DFT results

| Compound | Space group | System | experiment | Method | Remark | Result |
|---|---|---|---|---|---|---|
| SrCaNCl | P-3m1 | - | - | r2SCAN+rVV10+SOC | - | ΔEf -1.80 eV atom⁻¹ |
| VCrSe4 | P2/m | - | - | r2SCAN | - | magnetic moment 0.55 μ_B/atom |
| ScTiS | P4/nmm | - | - | SOGGA11 | - | magnetic moment 0.00 μ_B/atom |
| CuZnBi | F-43m | - | - | HSE06 | - | lowest Γ-point phonon frequency excluding acoustic modes (imaginary reported as negative) 86.02 cm-1 |
| La2Sn2S3OCl2 | Pm | - | - | PBEsol | - | ΔEf -1.74 eV atom⁻¹ |
| Zr2Co2Ag | Immm | on the lattice of Zr2Co2Cu | - | PET-OMat-S (machine-learned potential) | - | lowest Γ-point phonon frequency excluding acoustic modes (imaginary reported as negative) 117.7 cm-1 |
| Zr2CoNi | P21/m | +0.5% biaxial strain in the (001) plane | - | HSE06 | - | DOS near EF (about ±0.2 eV) 0.621 states/eV per atom; strain-induced change in total energy 0.346 meV atom⁻¹; average in-plane stress (tensile positive) 0.875 GPa |
| FeB | Cmcm | +2.4% (001) biaxial strain | unstrained FeB (Pnma): saturation moment per atom = 0.56 μB (extrapolated to 0 K) | AM05 | - | magnetic moment 0.65 μ_B/atom |
| skippenite (Bi2Se2Te) | R-3m | - | Bi2Se2Te (alloy, R-3m): band gap = 0.25 eV (ARPES at 10-80 K) | PBEsol+D3(BJ) | - | calculated bandgap energy 0.40 eV |
| Cu3Ni | Pm-3m | fixed Cu3Al cell | - | LAK | - | magnetic moment 0.04 μ_B/atom |
| K2ThCu2S4 | C2/m | +1% (100) biaxial strain | - | PBEsol | - | mean atomic volume 22.7 Å3/atom |
| NaScAs2O7 | C2 | - | - | PBEsol | - | ΔEf -1.99 eV atom⁻¹ |
| Lu2AlSi2 | Immm | - | - | PBEsol | - | DOS near EF (about ±0.2 eV) 0.455 states/eV per atom; intraband plasma frequency ωp (isotropic average) 4.369 eV; (ρλ)_avg over directions 15.04 10⁻¹⁶ Ω m² |
| K2PdBr4 | I4/mmm | - | K2PdBr4 (P4/mmm): formation enthalpy = -908.8 kJ/mol | MACE-MPA-0 (machine-learned potential) | - | ΔEf -1.33 eV atom⁻¹ |
| half-Heusler HfRhBi | - | - | - | LDA | - | mean atomic volume 20.8 Å3/atom |
| In2Ga2TeSeS2 | Cm | - | - | HLE17 | - | electron effective mass 0.21 m_e |
| Sc3As2Se | Immm | - | - | r2SCAN | - | lattice parameter a 3.866 Å; lattice parameter b 5.464 Å; unit-cell edge length c 11.62 Å; ρ_calc 4.920 g/cc; mean nearest-neighbor separation 2.703 Å |
| Rb2K2Na4Se3S | I4mm | - | - | r2SCAN | - | electron effective mass 0.28 m_e |
| SrCa2N2 | P-3m1 | - | - | PET-OMat-S+D3(BJ) (machine-learned potential) | - | lowest Γ-point phonon frequency excluding acoustic modes (imaginary reported as negative) 92.38 cm-1; mean phonon thermal conductivity κph at a temperature of 300 K 4.299 W/mK; lattice thermal conductivity perpendicular to the c axis at 300 K 4.464 W/mK; κph ∥ c at 300 K 3.970 W/mK; average lattice thermal conductivity of the isotopically pure crystal at 300 K 4.315 W/mK |
| LaBiO3 | R-3 | external pressure of 2 GPa | - | r2SCAN | - | calculated bandgap energy 3.21 eV |
| Hf2TaCN2 | I4mm | fixed Hf2ZrCN2 cell | - | r2SCAN | - | ρλ product along [001] 29.48 10⁻¹⁶ Ω m² |
| SnGe5Si2 | Cmm2 | +1.5% (001) biaxial strain | - | PET-OMat-S (machine-learned potential) | without LO-TO splitting | highest Γ-point phonon frequency 354 cm-1 |
| SrSnO3 | R-3c | - | - | TPSS | - | ΔEf -2.31 eV atom⁻¹ |
| Sr4Ir4AlGaSi2 | I4mm | - | - | r2SCAN | - | mean atomic volume 23.5 Å3/atom |